First-principles data

LAK gives rhombohedral NiPtF6 [R-3] a maximum site-projected spin moment of 1.755 Bohr magnetons. r²SCAN gives rhombohedral Ba2LaRuO6 [R-3] (remark: not the ground state; doubtful: differences from other cells or methods may come from unequal k-meshes, smearings or other settings) a maximum site-projected spin moment of 1.631 Bohr magnetons. As measured, Ba2LaRuO6 (P-1) has an ordered moment of 1.96 μB (powder, for Ru, neutron diffraction). r²SCAN gives monoclinic Ca5VO6 [C2/m] (under uniaxial strain of -1% in the [010] direction) (remark: not the ground state) a maximum site-projected spin moment of 2.407 Bohr magnetons, an E(ε) − E(0) of 0.829 meV/atom and an axial stress under uniaxial loading (tensile positive) of -2.047 GPa. HSE predicts that defect chalcopyrite manganese selenogallate has a maximum site-projected spin moment of 4.461 Bohr magnetons. In experiments on it, the ordered moment is 4.8 μB (for Mn, neutron powder diffraction at 4.2 and 3 K). PBEsol+SOC predicts that cubic TiCu7 [Fm-3m] (constrained to the TiIr7 lattice) (remark: doubtful) has a maximum site-projected spin moment of 0.614 Bohr magnetons. HSE12s gives orthorhombic Eu2CdBi2 [Cmc21] (remark: doubtful: it relaxed to a cell whose proportions differ from the given one's by over 8%) a maximum site-projected spin moment of 7.016 Bohr magnetons. LDA+U gives HoCo3B2 [P6/mmm] (+1.5% uniaxial strain along [11-20]) a maximum site-projected spin moment of 3.944 Bohr magnetons. Experimentally, unstrained HoCo3B2 (phase not stated) has an ordered moment of 5.08 μB (for Ho, 4.5 K, neutron diffraction). HSE03 predicts that tetragonal MnZn2CoSe4 [P-42m] has a maximum site-projected spin moment of 4.414 Bohr magnetons. vdW-DF predicts that monoclinic nickel(II) metavanadate [C2/m] has a maximum site-projected spin moment of 1.489 Bohr magnetons. r²SCAN gives trigonal InMnVF6 [P312] a maximum site-projected spin moment of 4.415 Bohr magnetons. HSE03 predicts that Cd2Mn2SeTe3 [P3m1] (on the lattice of Cd2Zn2SeTe3) has a maximum site-projected spin moment of 4.628 Bohr magnetons. GGA-PBEsol predicts that cubic HfVF6 [Fm-3m] (constrained to the HfNbF6 lattice) has a maximum site-projected spin moment of 2.397 Bohr magnetons. r²SCAN gives EuOH [R-3m] a maximum site-projected spin moment of 6.081 Bohr magnetons. HSE06+D3(BJ) predicts that orthorhombic CuGeO3 [Pmma] (-1% uniaxial strain along [010]) (remark: not the ground state) has a maximum site-projected spin moment of 0.775 Bohr magnetons, an E(ε) − E(0) of 1.251 meV/atom and an axial stress under uniaxial loading (tensile positive) of -3.406 GPa. AK13 predicts that rhombohedral Mn3Mg2STe4 [R3m] (remark: not the ground state) has a maximum site-projected spin moment of 4.590 Bohr magnetons. PBEsol+SOC gives rhombohedral AuCrS2 [R-3m] (-2% (10-10) biaxial strain) a maximum site-projected spin moment of 2.839 Bohr magnetons and a maximum absolute local orbital moment of 0.028 Bohr magnetons.